Simulation summary

GGA-PBEsol gives W₃Ru₄Ti (I4/mmm, No. 139) (remark: without LO-TO splitting) a highest Γ-point phonon frequency of 302 cm⁻¹.

HSE12s gives KCr₂F₇ (Cmmm, No. 65) (remark: not the ground state) a largest single-site spin moment (m_max) of 2.616 μB.

HSE06 hybrid DFT gives thortveitite-type scandium digermanate (under 12 GPa pressure) a ΔV/V0 of -6.964 %.

MS0 gives NaAg₃HfS₄ (Imm2, No. 44) (remark: doubtful: it includes the strain energy of another functional's geometry) an enthalpy of formation of -0.8 eV/atom.

GGA-PBEsol predicts that Mn₁₃Fe₃ (Amm2, No. 38) (remark: doubtful) has a cell volume per atom of 11 Å^3/atom.

PBEsol+SOC predicts that Cu₂MnSiSSe₃ (Cm, No. 8) has a computed band gap Eg of 0.4 eV.

r2SCAN+rVV10 gives MnN₂Se₂ (P3̄m1, No. 164) (biaxial ε∥ = +1.5%, (0001) plane) a net magnetization of 0.6 Bohr magnetons per atom.

SevenNet-0 (machine-learned potential) predicts that Ba₄Pb₃O₁₀ (I4/mmm, No. 139) has an elastic constant C44 of 44.46 GPa, a VRH Poisson's ratio of 0.252, a longitudinal wave speed cL in a polycrystal of 4.607 km s⁻¹, an aggregate shear-wave velocity VS of 2.651 km s⁻¹ and a Debye temperature from elastic constants of 338.5 K.

HSE06 hybrid DFT gives GeSn₃TeSe₃ (Imma, No. 74) (Imma ordered phase, 50% dissimilar pairs) (remark: doubtful: it includes the strain energy of another functional's geometry) an energy relative to the ordered Amm2 structure of 30.71 meV per atom.

OFR2 gives ScTaMn₄ (P4/mmm, No. 123) (remark: doubtful) an enthalpy of formation of 0.0 eV/atom.

GGA-PBEsol gives SrTiO₃ (strontium titanium trioxide) (P4mm, No. 99) a cell volume per atom of 12 Å^3/atom. Measurements on SrTiO3 (Pm-3m) find a volume of 11.91 Å³/atom (diffraction).

PET-MAD-S 1.6 (machine-learned potential) gives Zr₃Pd₄Sb₄ (I4̄2m, No. 121) an elastic constant C44 of 44.38 GPa, a VRH Poisson's ratio of 0.333, a longitudinal wave speed cL in a polycrystal of 4.423 km s⁻¹, an aggregate shear-wave velocity VS of 2.214 km s⁻¹ and a Debye temperature from elastic constants of 259.9 K.